Simulation summary

We ran DFT-PBEsol on Mo4WNb (P3m1) and found that its density of states within about 0.2 eV of the Fermi level is 0.488 states/eV per atom, its shear modulus (Hill average) is 123.4 GPa, its Young's modulus (Hill average) is 321.4 GPa, its elastic constant C11 is 428.0 GPa, its elastic constant C12 is 180.5 GPa and its elastic constant C13 is 203.7 GPa. We ran optB88-vdW on Pd2Pt2Al (C2/m) and found that its density of states within about 0.2 eV of the Fermi level is 0.787 states/eV per atom. We ran v2-sregTM on BiMn2BaAs (I4mm) (remark: not the ground state) and found that its density of states within about 0.2 eV of the Fermi level is 0.575 states/eV per atom, its spin polarisation near the Fermi level is -28.40 % and its largest spin moment on one atom is 2.382 μB. When AgSb3 (R-3m) is calculated with DFT-PBEsol, the density of states within about 0.2 eV of the Fermi level is 0.491 states/eV per atom and the mean Fermi velocity is 10.31 10⁵ m/s. When BiIn4Sb2Se (I-42m) is calculated with DFT (r2SCAN), the density of states within about 0.2 eV of the Fermi level is 0.254 states/eV per atom. We ran SCAN on PtCaSiGe2 (I4mm) ((110) plane strained biaxially by +2.4%, remaining dimensions unchanged) and found that its density of states within about 0.2 eV of the Fermi level is 0.310 states/eV per atom, its energy relative to the unstrained cell is 14.43 meV/atom and its mean in-plane stress, positive in tension is 5.024 GPa. We ran AM05 on InScMgSi (Pmmm) and found that its density of states within about 0.2 eV of the Fermi level is 0.481 states/eV per atom and its mean Fermi velocity is 5.824 10⁵ m/s. We ran hybrid DFT (HSE06) on W3Si4 (I4/mmm) and found that its density of states within about 0.2 eV of the Fermi level is 0.145 states/eV per atom. When CdCu2SiO3Se (Cm) is calculated with DFT (r2SCAN), the density of states within about 0.2 eV of the Fermi level is 0.132 states/eV per atom. We ran LAK on rock-salt ZrS (Fm-3m) and found that its density of states within about 0.2 eV of the Fermi level is 0.688 states/eV per atom and its mean Fermi velocity is 7.984 10⁵ m/s. When cubic strontium ferrate(IV) ((110)-plane biaxial strain: +3%) is calculated with DFT-PBEsol, the density of states within about 0.2 eV of the Fermi level is 0.225 states/eV per atom, the spin polarisation near the Fermi level is -27.20 %, the largest spin moment on one atom is 2.757 μB, the energy relative to the unstrained cell is 20.50 meV/atom and the mean in-plane stress, positive in tension is 9.589 GPa. Experiment gives SrFeO3 (Pm-3m) an ordered moment of 2.96 μB (for Fe, at 2 K, by neutron diffraction, on a single crystal). We ran DFT (LDA) on GaLiGe (F-43m) and found that its density of states within about 0.2 eV of the Fermi level is 0.030 states/eV per atom. When Cu2TaTi (Fm-3m) is calculated with DFT-PBEsol, the density of states within about 0.2 eV of the Fermi level is 1.236 states/eV per atom, the mean Fermi velocity is 2.035 10⁵ m/s, the shear modulus (Hill average) is 28.53 GPa, the Young's modulus (Hill average) is 81.26 GPa, the elastic constant C11 is 189.7 GPa and the elastic constant C12 is 172.9 GPa. When Rh2CdHg3 (Cmmm) (-3% uniaxial strain along [010]) is calculated with HISS+SOC, the density of states within about 0.2 eV of the Fermi level is 0.250 states/eV per atom, the energy relative to the unstrained cell is 5.189 meV/atom and the uniaxial stress, positive in tension is -2.950 GPa. When GaInSe2 (R-3m) is calculated with MS2, the density of states within about 0.2 eV of the Fermi level is 0.203 states/eV per atom and the mean Fermi velocity is 5.557 10⁵ m/s. We ran r2SCAN+rVV10 on SnZrMg6 (Amm2) (remark: doubtful) and found that its density of states within about 0.2 eV of the Fermi level is 0.561 states/eV per atom. When RbCd5 (P6/mmm) is calculated with BEEF-vdW, the density of states within about 0.2 eV of the Fermi level is 0.473 states/eV per atom. We ran DFT-PBEsol on Mo7Ta (P4/mmm) (remark: doubtful) and found that its density of states within about 0.2 eV of the Fermi level is 0.500 states/eV per atom. We ran DFT (r2SCAN) on ZrTa2C2 (Immm) and found that its density of states within about 0.2 eV of the Fermi level is 0.304 states/eV per atom, its Drude plasma energy (mean over directions) is 4.470 eV and its resistivity times mean free path, ρλ (mean over directions) is 15.50 10⁻¹⁶ Ω m². We ran r2SCAN+rVV10 on Pb2Si3 (C2/m) and found that its density of states within about 0.2 eV of the Fermi level is 0.074 states/eV per atom. We ran DFT-PBEsol on Co4Al3Ge (P4/mmm) (-3% biaxial strain in the (001) plane, other dimensions held) and found that its density of states within about 0.2 eV of the Fermi level is 0.482 states/eV per atom, its spin polarisation near the Fermi level is 12.47 %, its largest spin moment on one atom is 0.492 μB, its energy relative to the unstrained cell is 29.53 meV/atom and its mean in-plane stress, positive in tension is -15.01 GPa. We ran DFT (LDA) on GaNiAu2 (P4/mmm) and found that its density of states within about 0.2 eV of the Fermi level is 0.481 states/eV per atom and its mean Fermi velocity is 5.015 10⁵ m/s. When Sn2SiGe2 (R3m) is calculated with r2SCAN+SOC, the density of states within about 0.2 eV of the Fermi level is 0.071 states/eV per atom. We ran DFT-PBEsol on tetragonal CuSrO2 (uniaxially strained by +2.25% along [100], zero transverse strain) and found that its density of states within about 0.2 eV of the Fermi level is 0.183 states/eV per atom, its mean Fermi velocity is 6.631 10⁵ m/s, its energy relative to the unstrained cell is 5.159 meV/atom and its uniaxial stress, positive in tension is 5.460 GPa. We ran DFT (r2SCAN) on Ga2Zn2Y (I4/mmm) (pressure: 4.5 GPa) and found that its density of states within about 0.2 eV of the Fermi level is 0.221 states/eV per atom. When SnCd4Se5 (I4/mmm) (uniaxially strained by +2% along [110], zero transverse strain) is calculated with HISS, the density of states within about 0.2 eV of the Fermi level is 0.075 states/eV per atom, the energy relative to the unstrained cell is 3.347 meV/atom and the uniaxial stress, positive in tension is 2.167 GPa. When Ca3GaO (Pm-3m) (+1.6% biaxial strain in the (001) plane) is calculated with DFT-PBEsol, the density of states within about 0.2 eV of the Fermi level is 0.708 states/eV per atom. When MoSe2 (Pnnm) is calculated with SCAN, the density of states within about 0.2 eV of the Fermi level is 0.437 states/eV per atom. When LaFe2C2 (I4/mmm) (+4.5% biaxial strain in the (001) plane) is calculated with DFT-PBEsol, the density of states within about 0.2 eV of the Fermi level is 0.528 states/eV per atom, the energy relative to the unstrained cell is 41.41 meV/atom and the mean in-plane stress, positive in tension is 13.27 GPa. We ran WC on Ag2PdCa3 (P4/mmm) (remark: doubtful) and found that its density of states within about 0.2 eV of the Fermi level is 0.516 states/eV per atom. When InMo4C2As (P-6m2) (using the V4InC2As cell parameters) is calculated with hybrid DFT (HSE06), the density of states within about 0.2 eV of the Fermi level is 0.428 states/eV per atom. When Mo2V3 (I4/mmm) (using the Ti3Mo2 cell parameters) is calculated with DFT (LDA), the density of states within about 0.2 eV of the Fermi level is 1.166 states/eV per atom.